{"compound": "Li2CdSnTe4", "space_group": "I-42m", "method": "HSE06+D3", "average volume per atom [Å3/atom]": 30}
{"compound": "Bi3Ni4ScO12", "space_group": "P1", "method": "r²SCAN+U+rVV10", "average volume per atom [Å3/atom]": 11}
{"compound": "K3Na2AuP2", "space_group": "P63/mmc", "method": "r²SCAN+rVV10", "average volume per atom [Å3/atom]": 28}
{"compound": "NaTaO2", "space_group": "P63/mmc", "method": "r2SCAN", "average volume per atom [Å3/atom]": 11}
{"compound": "Ti4O", "space_group": "Pmmm", "method": "r2SCAN", "average volume per atom [Å3/atom]": 14}
{"compound": "K2SeO4", "space_group": "Pnma", "method": "r²SCAN+rVV10", "average volume per atom [Å3/atom]": 16, "observed": "volume = 17.19 Å³/atom (diffraction)"}
{"compound": "Sr5Ni2Bi", "space_group": "I4/mcm", "method": "r2SCAN", "average volume per atom [Å3/atom]": 33}
{"compound": "La3Ir2", "space_group": "R-3", "method": "PBEsol", "average volume per atom [Å3/atom]": 26}
{"compound": "Nb2VC2", "space_group": "C2/m", "method": "r2SCAN", "average volume per atom [Å3/atom]": 12}
{"compound": "CaMgGe", "space_group": "P4/nmm", "method": "r2SCAN", "average volume per atom [Å3/atom]": 24}
{"compound": "Y2Zr2N3", "space_group": "C2/m", "method": "r2SCAN", "average volume per atom [Å3/atom]": 15}
{"compound": "Pd7SnP2", "space_group": "I4/mmm", "method": "r2SCAN", "average volume per atom [Å3/atom]": 16}
{"compound": "ThNbGe2", "space_group": "Pnma", "method": "r²SCAN+rVV10", "average volume per atom [Å3/atom]": 21}
{"compound": "ScFe6Ga6", "space_group": "Immm", "method": "r2SCAN", "average volume per atom [Å3/atom]": 14, "observed": "volume = 13.99 Å³/atom (diffraction)"}
{"compound": "In2MoO6", "space_group": "P321", "method": "r²SCAN+rVV10", "average volume per atom [Å3/atom]": 12}
{"compound": "Y15Ag16BiSe32", "space_group": "P1", "method": "HSE06", "average volume per atom [Å3/atom]": 25}
{"compound": "Bi2OS2", "space_group": "P4/nmm", "method": "HSE06+D3", "average volume per atom [Å3/atom]": 21}
{"compound": "NiAuBi3", "space_group": "P21/m", "method": "r2SCAN", "average volume per atom [Å3/atom]": 25}
{"compound": "rocksalt scandium(III) nitride", "space_group": "Fm-3m", "method": "HSE06", "average volume per atom [Å3/atom]": 11, "observed": "volume = 10.94 Å³/atom (diffraction)"}
{"compound": "CuInSnSe4", "space_group": "I-4", "method": "HSE06+D3", "average volume per atom [Å3/atom]": 25}
{"compound": "Sr2RhCu", "space_group": "Amm2", "method": "r2SCAN", "average volume per atom [Å3/atom]": 27}
{"compound": "Bi2SnS4", "space_group": "R-3m", "method": "r²SCAN+rVV10", "average volume per atom [Å3/atom]": 26}
{"compound": "MgCdSi2P4", "space_group": "I-42m", "method": "r2SCAN", "average volume per atom [Å3/atom]": 21}
{"compound": "Ti9C2N4", "space_group": "P-3c1", "method": "r2SCAN", "average volume per atom [Å3/atom]": 11}